An ultrathin sheet of Sn2CaBr6 (C2/m, monoclinic) (1 layer) was studied in HSE06, where its calculated minimum direct band gap equals 3.611 eV and its directional harmonic mean hole mass ⟨1/mh*⟩⁻¹ equals 1.709 m0.

Within BEEF-vdW, a (100) slab of Cd4MgSe5 (I-4, tetragonal) (4.8 Å film) is found to have a calculated minimum direct band gap of 1.770 eV.

Within sX-LDA, a (110) slab of PtRb2H6 (Fm-3m, cubic) (8.9 Å film) is found to have a calculated minimum direct band gap of 4.244 eV.

An ultrathin sheet of GeAsSe (C2/m, monoclinic) (2 layers) was studied in HSE06+D3, where its calculated minimum direct band gap equals 1.493 eV.

A (010) slab of YbBr2 (Pnnm, orthorhombic) (16.9 Å film) was studied in GGA-PBEsol (remark: doubtful: two programs disagree under PBEsol; 4f levels left out), where its calculated minimum direct band gap equals 4.448 eV.

Within HSEsol, a (11-20) slab of HgCdSSe (P3m1, trigonal) (8.5 Å film) is found to have a calculated minimum direct band gap of 2.016 eV.

Within HSEsol, a (010)-cut slab of PdAg2F4 (about 9 Å thick (on the ordered crystal's own axes)) is found to have a calculated minimum direct band gap of 3.221 eV.

An ultrathin sheet of TlLiCl4 (C2/m, monoclinic) (1 layer) was studied in rVV10, where its calculated minimum direct band gap equals 2.109 eV.

Within r²SCAN, a (11-20) slab of LuKO2 (R-3m, rhombohedral) (8.4 Å film) is found to have a calculated minimum direct band gap of 2.470 eV.

La2GeI2 (P-3m1, trigonal) was studied in HSE06+D3(BJ), where its calculated minimum direct band gap equals 0.763 eV and its directional harmonic mean hole mass ⟨1/mh*⟩⁻¹ equals 0.747 m0.

A (001) slab of Ge2Si3 (C2/c, monoclinic) (9.3 Å film, hydrogen-capped) was studied in GGA-PBEsol, where its calculated minimum direct band gap equals 1.760 eV.

Within sX-LDA, a (010) slab of HPbOI (Pnma, orthorhombic) (4.2 Å film) is found to have a calculated minimum direct band gap of 3.058 eV.

Within GGA-PBEsol, a (100) slab of Sr3NaSb2H (Immm, orthorhombic) (4.7 Å film) is found to have a calculated minimum direct band gap of 1.089 eV.

A (100) slab of BiAgRb2Cl6 (I4/m, tetragonal) (11.0 Å film) was studied in HISS, where its calculated minimum direct band gap equals 3.698 eV.

NaAsS2 (C2/c) was studied in r2SCAN+rVV10, where its calculated minimum direct band gap equals 1.711 eV. Measurements on NaAsS2 (P21/c) find a band gap of 2.23 eV.

The (010) surface of LuSeO3Cl (Pnma) (3.4 Å film) was studied in HSE06, where its calculated minimum direct band gap equals 6.316 eV.

Within HSE06, a (010) slab of GaCdCuS3 (Cm, monoclinic) (3.8 Å film) is found to have a calculated minimum direct band gap of 2.793 eV.

An ultrathin sheet of SnSr2I6 (C2/m, monoclinic) (2 layers) was studied in optB86b-vdW, where its calculated minimum direct band gap equals 2.654 eV.

Within HSE06, a (010) slab of Sn2STe (Pmc21, orthorhombic) (13.8 Å film) (remark: doubtful: the cells may differ in a second way, such as a distortion that only some of them made, so their differences needn't come from the stated change) is found to have a calculated minimum direct band gap of 0.868 eV.

A (001) slab of PdRb2H2 (I4/mmm, tetragonal) (12.7 Å film) was studied in optPBE-vdW, where its calculated minimum direct band gap equals 1.355 eV.

The (010) surface of SrCuInSe3 (P21/m) (10.1 Å film) was studied in HISS+SOC, where its calculated minimum direct band gap equals 2.342 eV.

NbGaO4 (P2/c, monoclinic) was studied in EV93, where its calculated minimum direct band gap equals 3.474 eV.

Within HISS+SOC, the (100) surface of InGa4AsSb4 (Imm2) (8.7 Å film) is found to have a calculated minimum direct band gap of 1.370 eV.

A (100) slab of Ba4SbTe2Br (I4/mmm, tetragonal) (10.3 Å film) was studied in HSE06, where its calculated minimum direct band gap equals 1.296 eV.